Calculated properties

- YInAl2O6 (Cm, no. 8): r2SCAN (remark: without LO-TO splitting) highest phonon wavenumber at q = 0 (without LO–TO splitting) 817 cm-1
- CrFe2Cu (I4/mmm, no. 139): MACE-MPA-0 (machine-learned potential) (remark: without LO-TO splitting) highest phonon wavenumber at q = 0 (without LO–TO splitting) 263 cm-1
- Sc2Ag2Cu2MgIn (P-4m2, no. 115): HSE06 (remark: without LO-TO splitting) highest phonon wavenumber at q = 0 (without LO–TO splitting) 257 cm-1
- C10HgMn2O10 (P-1, no. 2), +4.5% biaxial strain in the (010) plane: r2SCAN+rVV10 (remark: without LO-TO splitting) highest phonon wavenumber at q = 0 (without LO–TO splitting) 2129 cm-1
- Ge2H6Cl5SeTa (Cmc21, no. 36): rVV10 (remark: without LO-TO splitting) highest phonon wavenumber at q = 0 (without LO–TO splitting) 2137 cm-1
- Li2BaGeO4 (I-42m, no. 121): PBEsol (remark: without LO-TO splitting) highest phonon wavenumber at q = 0 (without LO–TO splitting) 692 cm-1
- Hf3RhNi2Al3 (P-62m): MACE-MPA-0 (machine-learned potential) (remark: without LO-TO splitting) highest phonon wavenumber at q = 0 (without LO–TO splitting) 327 cm-1
- BaMgZn2 (R3m, no. 160): HSE06 (remark: without LO-TO splitting) highest phonon wavenumber at q = 0 (without LO–TO splitting) 218 cm-1
- ScGaInYN4 (Pm): PET-OMat-S (machine-learned potential) (remark: without LO-TO splitting) highest phonon wavenumber at q = 0 (without LO–TO splitting) 603 cm-1
- carbonyl sulphide (COS) (R3m, no. 160), at 4.5 GPa: rev-vdW-DF2 (remark: without LO-TO splitting) highest phonon wavenumber at q = 0 (without LO–TO splitting) 1992 cm-1 [experiment: COS (R3m): highest zone-centre phonon 2004 cm⁻¹ (film, 65 K, infrared transmission at normal incidence)]
- Cs2NbCl4I2 (I4/mmm, no. 139): PET-MAD-S 1.6 (machine-learned potential) (remark: without LO-TO splitting) highest phonon wavenumber at q = 0 (without LO–TO splitting) 307 cm-1
- Ba2Mg4Cu2ZnCd (P4mm, no. 99): PBEsol (remark: without LO-TO splitting) highest phonon wavenumber at q = 0 (without LO–TO splitting) 232 cm-1
- BaBe2CdB2O6F2 (P-3, no. 147): PET-OMat-S (machine-learned potential) (remark: without LO-TO splitting) highest phonon wavenumber at q = 0 (without LO–TO splitting) 1214 cm-1
- Mg2SbAs3 (Cmc21, no. 36): PET-OMat-S+D3(BJ) (machine-learned potential) (remark: without LO-TO splitting) highest phonon wavenumber at q = 0 (without LO–TO splitting) 291 cm-1
- NiPt6In (P4/mmm, no. 123): PET-OMat-S (machine-learned potential) (remark: without LO-TO splitting) highest phonon wavenumber at q = 0 (without LO–TO splitting) 188 cm-1
- AuPb (P63/mmc, no. 194): HISS+SOC (remark: without LO-TO splitting) highest phonon wavenumber at q = 0 (without LO–TO splitting) 147 cm-1
- PtCo3Ge2 (P-6m2, no. 187): PET-OMat-S (machine-learned potential) (remark: without LO-TO splitting) highest phonon wavenumber at q = 0 (without LO–TO splitting) 279 cm-1
- CaPt2AlSn (P4/nmm, no. 129): r2SCAN (remark: without LO-TO splitting) highest phonon wavenumber at q = 0 (without LO–TO splitting) 309 cm-1
- C18H14O2S2 (P-1, no. 2), at 1 GPa: PET-MAD-S 1.6+D3(BJ) (machine-learned potential) (remark: without LO-TO splitting) highest phonon wavenumber at q = 0 (without LO–TO splitting) 3209 cm-1
- 4H-germanium carbide (P63mc, no. 186), -1.5% uniaxial strain along [0001]: r2SCAN (remark: without LO-TO splitting) highest phonon wavenumber at q = 0 (without LO–TO splitting) 807 cm-1
- Cr2Mn4Al3 (P-3m1): PET-OMat-S (machine-learned potential) (remark: without LO-TO splitting) highest phonon wavenumber at q = 0 (without LO–TO splitting) 432 cm-1
- Cs2PbZn2S4 (C2/m, no. 12): PET-OMat-S (machine-learned potential) (remark: without LO-TO splitting) highest phonon wavenumber at q = 0 (without LO–TO splitting) 303 cm-1
- Cd2InSbO6 (R3, no. 146): PBEsol (remark: without LO-TO splitting) highest phonon wavenumber at q = 0 (without LO–TO splitting) 681 cm-1
- In2Ga2P3Sb (Cm): SevenNet-0 (machine-learned potential) (remark: without LO-TO splitting) highest phonon wavenumber at q = 0 (without LO–TO splitting) 316 cm-1
- rock-salt YN (Fm-3m), +1.6% biaxial strain in the (110) plane: r2SCAN (remark: without LO-TO splitting) highest phonon wavenumber at q = 0 (without LO–TO splitting) 203 cm-1
- MgYRh2Ga2 (P-3m1, no. 164): PBEsol (remark: without LO-TO splitting) highest phonon wavenumber at q = 0 (without LO–TO splitting) 305 cm-1
- Ag7Al (Pmmm, no. 47): GFN1-xTB (tight binding) (remark: doubtful: it relaxed to a cell whose proportions differ from the given one's by over 8%; without LO-TO splitting) highest phonon wavenumber at q = 0 (without LO–TO splitting) 182 cm-1
- Ta2CrOs (P4/mmm, no. 123): HSE06 (remark: without LO-TO splitting) highest phonon wavenumber at q = 0 (without LO–TO splitting) 308 cm-1
- Y2RuPt3Si4 (P-4m2): SevenNet-l3i5 (machine-learned potential) (remark: without LO-TO splitting) highest phonon wavenumber at q = 0 (without LO–TO splitting) 397 cm-1
- CoBiO (R-3m, no. 166): SevenNet-0 (machine-learned potential) (remark: without LO-TO splitting) highest phonon wavenumber at q = 0 (without LO–TO splitting) 488 cm-1
- Ta4Al23 (P63/mmc, no. 194): PBEsol (remark: without LO-TO splitting) highest phonon wavenumber at q = 0 (without LO–TO splitting) 430 cm-1
- Li3MgCr2Pd18 (I4mm, no. 107): SevenNet-0 (machine-learned potential) (remark: not the ground state; without LO-TO splitting) highest phonon wavenumber at q = 0 (without LO–TO splitting) 325 cm-1